Computed values

At the r2SCAN meta-GGA level, Cs2Hg2CdTe3S [C2/m] shows a formation energy of -0.75 eV per atom.
According to r2SCAN meta-GGA, rhombohedral hafnium monoboride [R-3m, No. 166] has a formation energy of -0.77 eV per atom. In experiments on HfB (phase not stated), the formation enthalpy is -47 kcal/mol, or -1.02 eV/atom (298 K).
At the r2SCAN meta-GGA level, ilmenite-type NaNbO3 [R-3] shows a formation energy of -2.74 eV per atom. Measurements on NaNbO3 (orthorhombic perovskite, Pbcm) find a formation enthalpy of -1299 kJ/mol, or -2.692 eV/atom (powder, 298 K, oxide melt solution calorimetry with thermochemical cycle).
According to r2SCAN meta-GGA, cubic Pb3TlMg4 [Im-3m, No. 229] has a formation energy of -0.06 eV per atom.
At the r2SCAN meta-GGA level, orthorhombic AlHg2KTe4 [I222, No. 23] shows a formation energy of -0.57 eV per atom.
According to r2SCAN+U, monoclinic NiAg2TeO5 [C2/m, No. 12] has a formation energy of -0.90 eV per atom.
At the r2SCAN+rVV10 level, hexagonal AcKTe2 [P63/mmc, No. 194] shows a formation energy of -1.75 eV per atom.
According to r2SCAN meta-GGA, tetragonal In4AgSe5 [I4/m, No. 87] has a formation energy of -0.54 eV per atom.
According to rev-vdW-DF2, orthorhombic bismuth telluride iodide [Pmmn, No. 59] has a formation energy of -0.28 eV per atom. Experiment gives BiTeI (P3m1) a formation enthalpy of -82.58 kJ/mol (298 K, EMF data of Aliev and Babanly 2008).
At the r2SCAN meta-GGA level, orthorhombic Sn3Ir2Co [Amm2, No. 38] shows a formation energy of -0.14 eV per atom.
At the r2SCAN+rVV10 level, SnSb2Te [R3m] shows a formation energy of -0.12 eV per atom.
At the r2SCAN meta-GGA level, orthorhombic AlZn2Rh3 [Cmmm, No. 65] shows a formation energy of -0.72 eV per atom.